Calculated properties

* BaZnCr2O8 (No. 148): DFT-HSE06 theoretical largest eigenvalue gap in the neighborhood of the Fermi level 4.077 eV, theoretical gap between the highest occupied and lowest unoccupied levels 4.077 eV
* scandium oxyfluoride (ScOF) (No. 92): DD-r2SCANH theoretical largest eigenvalue gap in the neighborhood of the Fermi level 7.743 eV, theoretical gap between the highest occupied and lowest unoccupied levels 7.743 eV
* Ag2SnGeBr6 (R3), neutral Ge vacancy, 40-atom cell: DFT-HSE06 theoretical largest eigenvalue gap in the neighborhood of the Fermi level 1.853 eV, theoretical gap between the highest occupied and lowest unoccupied levels 0.462 eV
* modified spinel magnesium orthosilicate, In at the Si position, 1/4 substitution: DFT-HSE06 theoretical largest eigenvalue gap in the neighborhood of the Fermi level 3.611 eV, theoretical gap between the highest occupied and lowest unoccupied levels 1.641 eV, cell spin magnetic moment 1 μB, largest on-site spin moment 0.756 μB; vs measured: undoped Mg2SiO4 (forsterite, Pnma): band gap 8.4 eV (single crystal)
* Rb2PtAs2 (No. 15), neutral interstitial Pt, 30 atoms/cell: DFT-r2SCAN theoretical largest eigenvalue gap in the neighborhood of the Fermi level 0.433 eV, theoretical gap between the highest occupied and lowest unoccupied levels 0.433 eV
* CuGaO2 (Pna21): HSEsol theoretical largest eigenvalue gap in the neighborhood of the Fermi level 0.999 eV, theoretical gap between the highest occupied and lowest unoccupied levels 0.999 eV; vs measured: band gap 1.47 eV (powder, diffuse reflectance absorption edge)
* zircon-type gadolinium vanadate, Hf at the Gd position, 1/6 substitution: DFT-PBEsol theoretical largest eigenvalue gap in the neighborhood of the Fermi level 2.888 eV, theoretical gap between the highest occupied and lowest unoccupied levels 0.000 eV
* CsCoC4O4 (I-4), N substituting for O, 1 in 16: DFT-HSE06 (remark: doubtful) theoretical largest eigenvalue gap in the neighborhood of the Fermi level 2.603 eV
* ferroelectric LiTaO3 (R3c), Ni substituting for Ta, 1 in 8: B1WC theoretical largest eigenvalue gap in the neighborhood of the Fermi level 1.999 eV, theoretical gap between the highest occupied and lowest unoccupied levels 0.601 eV, cell spin magnetic moment 1 μB, largest on-site spin moment 0.175 μB; vs measured: undoped LiTaO3 (R3c): band gap 4.7 eV
* GeNO2 (No. 6), neutral N vacancy (site 1 of 2), 32 atoms/cell: rVV10 theoretical largest eigenvalue gap in the neighborhood of the Fermi level 2.584 eV, theoretical gap between the highest occupied and lowest unoccupied levels 2.584 eV
* Pb5CdS6 (No. 12), Bi at the Pb position (site 3 of 3), 1/15 substitution: DFT-HSE06 theoretical largest eigenvalue gap in the neighborhood of the Fermi level 1.218 eV, theoretical gap between the highest occupied and lowest unoccupied levels 0.000 eV
* KLiS (P63/mmc), Bi substituting for S, 1 in 8: DD-PBE0 theoretical largest eigenvalue gap in the neighborhood of the Fermi level 1.851 eV, theoretical gap between the highest occupied and lowest unoccupied levels 0.000 eV, cell spin magnetic moment 1 μB, largest on-site spin moment 0.383 μB
* CuCrGeS4 (No. 12): DFT-HSE06 theoretical largest eigenvalue gap in the neighborhood of the Fermi level 0.753 eV, theoretical gap between the highest occupied and lowest unoccupied levels 0.753 eV, largest on-site spin moment 2.873 μB
* YSiTe3, neutral Si-on-Te antisite in a sheet, 40-atom cell: HISS theoretical largest eigenvalue gap in the neighborhood of the Fermi level 1.710 eV, theoretical gap between the highest occupied and lowest unoccupied levels 1.710 eV, cell spin magnetic moment 2 μB, largest on-site spin moment 0.585 μB
* NiSe2O5 (C2/c), Ga substituting for Ni, 1 in 4: BEEF-vdW (remark: doubtful: the moment doesn't fit the electron count, so bands are partly filled on this k-mesh) theoretical largest eigenvalue gap in the neighborhood of the Fermi level 1.272 eV, theoretical gap between the highest occupied and lowest unoccupied levels 0.000 eV
* LiNbTe2 (No. 194), Zr at the Nb position, 1/8 substitution: DFT-PBEsol theoretical largest eigenvalue gap in the neighborhood of the Fermi level 0.440 eV, theoretical gap between the highest occupied and lowest unoccupied levels 0.000 eV
* SrV2O5 (No. 59): LDA+U theoretical largest eigenvalue gap in the neighborhood of the Fermi level 1.513 eV, theoretical gap between the highest occupied and lowest unoccupied levels 1.450 eV
* CsClF2 (R-3m): SOGGA11-X theoretical largest eigenvalue gap in the neighborhood of the Fermi level 7.923 eV, theoretical gap between the highest occupied and lowest unoccupied levels 7.923 eV
* cubic spinel zinc gallate: B3PW91 theoretical largest eigenvalue gap in the neighborhood of the Fermi level 4.628 eV, theoretical gap between the highest occupied and lowest unoccupied levels 4.628 eV
* Li3NbO4 (I-43m), Mn substituting for Li, 1 in 12: GW (G0W0 from r2SCAN) (remark: doubtful) theoretical largest eigenvalue gap in the neighborhood of the Fermi level 1.865 eV
* HgZn2SeTe2 (No. 6): DFT-r2SCAN theoretical largest eigenvalue gap in the neighborhood of the Fermi level 0.528 eV, theoretical gap between the highest occupied and lowest unoccupied levels 0.528 eV
* ScAg2GaS4 (I-4), neutral Sc vacancy, 32-atom cell: DFT-PBEsol theoretical largest eigenvalue gap in the neighborhood of the Fermi level 1.569 eV, theoretical gap between the highest occupied and lowest unoccupied levels 0.000 eV
* CuCNS (P63mc): SCAN theoretical largest eigenvalue gap in the neighborhood of the Fermi level 2.174 eV, theoretical gap between the highest occupied and lowest unoccupied levels 2.174 eV; vs measured: band gap 3.6 eV
* triclinic CaGe2O5, W at the Ca position, 1/4 substitution: SCAN+rVV10 (remark: doubtful: the moment doesn't fit the electron count, so bands are partly filled on this k-mesh) theoretical largest eigenvalue gap in the neighborhood of the Fermi level 2.018 eV, theoretical gap between the highest occupied and lowest unoccupied levels 0.000 eV
* hawleyite (cadmium sulfide), Ti at the Cd position, 1/16 substitution: PBEsol+SOC (remark: doubtful: the moment doesn't fit the electron count, so bands are partly filled on this k-mesh) theoretical largest eigenvalue gap in the neighborhood of the Fermi level 1.129 eV, theoretical gap between the highest occupied and lowest unoccupied levels 0.000 eV; vs measured: undoped CdS (zincblende, F-43m): band gap 2.4 eV (300 K, direct)
* 4H-zinc sulfide (No. 186), Ge at the S position (site 1 of 2), 1/16 substitution: DFT-r2SCAN (remark: doubtful: the moment doesn't fit the electron count, so bands are partly filled on this k-mesh) theoretical largest eigenvalue gap in the neighborhood of the Fermi level 0.924 eV, theoretical gap between the highest occupied and lowest unoccupied levels 0.000 eV; vs measured: undoped ZnS (4H, P63mc): band gap 3.85 eV
* Sb4Se3Te3, sheet: TPSS theoretical largest eigenvalue gap in the neighborhood of the Fermi level 0.614 eV, theoretical gap between the highest occupied and lowest unoccupied levels 0.614 eV
* Fe-langasite Ba3Fe3Si2TaO14, neutral interstitial Si, 46 atoms/cell: DFT-HSE06 (remark: not the ground state; doubtful: the result may owe much to the strain of another method's geometry) theoretical largest eigenvalue gap in the neighborhood of the Fermi level 0.873 eV, theoretical gap between the highest occupied and lowest unoccupied levels 0.667 eV
* PtS4F (No. 2), Br at the F position, 1/4 substitution: DFT (LDA) theoretical largest eigenvalue gap in the neighborhood of the Fermi level 1.351 eV, theoretical gap between the highest occupied and lowest unoccupied levels 1.351 eV
* Sn3Ge4S3Te4 (No. 8), neutral antisite S on the Te sublattice (site 3 of 4), 42 atoms/cell: DFT-HSE06 theoretical largest eigenvalue gap in the neighborhood of the Fermi level 0.683 eV, theoretical gap between the highest occupied and lowest unoccupied levels 0.683 eV
* Cs3ReO4 (No. 44): DFT-r2SCAN theoretical largest eigenvalue gap in the neighborhood of the Fermi level 2.085 eV, theoretical gap between the highest occupied and lowest unoccupied levels 2.085 eV
* IrBiSb (P-1), neutral Ir-on-Sb antisite, 36-atom cell: ωB97X (remark: doubtful) theoretical largest eigenvalue gap in the neighborhood of the Fermi level 4.642 eV, theoretical gap between the highest occupied and lowest unoccupied levels 4.642 eV